The (001) surface of Mg3Zn2O5 (Immm) (7.5 Å film) was studied in PBEsol+D3(BJ) (remark: doubtful: it includes the strain energy of another functional's geometry), where its surface energy σ equals 2.71 J/m^2.

A neutral Li interstitial in Sc3AlN4 (Pm-3m) (32-atom cell) was studied in PBE, where its calculated widest band gap in the vicinity of the Fermi level equals 0.511 eV and its calculated energy separation between the highest filled and lowest empty states equals 0.000 eV.

The (010) facet of TiSiO4 (titanium orthosilicate) (Cmmm, No. 65) (9.5 Å film) was studied in SevenNet-0+D3(BJ) (machine-learned potential), where its surface energy σ equals 1.41 J/m^2.

The (100) surface of CaMn2Ge2 (I4/mmm) (7.9 Å film) was studied in PBE, where its calculated E_gap equals 0.00 eV.

the (100) Mg2ZnO3 surface (C2/m, No. 12) (6.4 Å film) was studied in HSE06@PBE, where its electron affinity equals 2.57 eV.

Within PBEsol, the (11-20) In3P2Sb surface (P3m1, No. 156) (4.3 Å film) is found to have a mean nearest-neighbour distance of 2.539 angstrom, a separation of the film's two opposite outermost atomic planes of 3.246 angstrom and a smallest interatomic separation of 2.485 angstrom.

Within rSCAN, a neutral Si vacancy (next to 2 Ge, 3 Si and 5 W) in W3Ge2Si4 (Fmm2) (27-atom cell, from the pure elements) (remark: doubtful: it includes the strain energy of another functional's geometry) is found to have an E_f of 2.17 eV.

Within r2SCAN, the Fe_Os^× defect in OsFeNi6 (C2/m, No. 12) (32-atom cell, from the pure elements) (remark: doubtful: it includes the strain energy of another functional's geometry) is found to have an E_f of -1.10 eV.

HfPdSi (Pnma) was studied in SevenNet-l3i5 (machine-learned potential), where its mean atomic volume equals 16.3 Å³/atom. Experiment gives HfPdSi (Pnma) a volume of 16.05 Å³/atom (diffraction).

Within PBE+D3(BJ), W2MoS5Se (Cm, No. 8) is found to have a mean atomic volume of 17.7 Å³/atom.

The Si_Al defect in AgAl (P-6m2, No. 187) (under -0.8% of biaxial strain in the (0001) plane, 5.56% Si) was studied in LDA, where its near-Fermi-level density of states (DOS, window half-width ≈ 0.4 eV) equals 0.259 states/eV per atom.

Within r²SCAN+D3(BJ), the (311) surface of antifluorite Li2Te (Fm-3m) (11.8 Å film) (remark: doubtful: it includes the strain energy of another functional's geometry) is found to have a surface energy σ of 0.72 J/m^2.

zinc-blende gallium phosphide (F-43m, No. 216) was studied in r2SCAN, where its unit cell dimension a equals 5.451 angstrom, its crystal density equals 4.129 g/cm^3, its mean nearest-neighbour distance equals 2.360 angstrom and its smallest interatomic separation equals 2.360 angstrom. In experiments on it, a = 5.451 Å (zincblende, 298 K) and the density is 4.13 g/cm³ (zincblende, 300 K).

Within r2SCAN, the Ga_Si defect (site 2 of 5) in ordered Si2.5Ge0.5N4 (Cc, No. 9) (1 in 10) is found to have a unit cell dimension a of 7.857 angstrom, a b lattice parameter of 13.73 angstrom, a lattice parameter c of 5.699 angstrom, a doped-site bond distance d_avg, averaged over the 4 nearest neighbours of 1.876 angstrom and a relative change in mean atomic volume of 2.367 %.

the (11-20) Sn2CGe surface (R3m, No. 160) (7.8 Å film) was studied in PET-OMat-S (machine-learned potential), where its surface energy σ equals 0.48 J/m^2.

Within LDA, the (110) surface of zinc-blende AlP (F-43m) (7.7 Å film) is found to have an electron affinity of 4.60 eV.

Within r2SCAN, the (110) chalcopyrite cadmium germanium arsenide surface (I-42d, No. 122) (8.4 Å film) is found to have a surface energy σ of 0.57 J/m^2.

Within PBE, the (11-20) Ga2CO surface (P3m1, No. 156) (8.3 Å film) (remark: doubtful) is found to have a vacuum work function of 5.01 eV.

Within PET-OMat-S (machine-learned potential), the Si_As defect in ordered InP0.5As0.5 (Pmn21, No. 31) (1 in 8) is found to have a substitutional energy of 1.33 eV.

The O_i^× defect in ordered Si0.5Ge2.5N4 (I-4, No. 82) (28-atom cell, from the pure elements) was studied in MACE-MPA-0 (machine-learned potential), where its E_f equals 1.23 eV.

the (100) NbMo2 surface (Fmmm, No. 69) (8.0 Å film) was studied in WC, where its vacuum work function equals 3.47 eV.

Ge substituting for P in TlInP2S7 (C2) (1 in 6) was studied in LDA (remark: doubtful: the moment doesn't fit the electron count, so bands are partly filled on this k-mesh), where its net μ_spin per cell equals 0.513 Bohr magnetons and its maximum site-projected spin moment equals 0.190 Bohr magnetons.

Within r2SCAN, the (111) surface of Rh (Fm-3m) (6.6 Å film) is found to have a near-Fermi-level density of states (DOS, window half-width ≈ 0.2 eV) of 1.597 states/eV per atom.

Within PBEsol, Cl substituting for S (site 2 of 3) in Cd5ZnS5Se (P2) (1 in 10) is found to have a substitutional energy of 0.65 eV.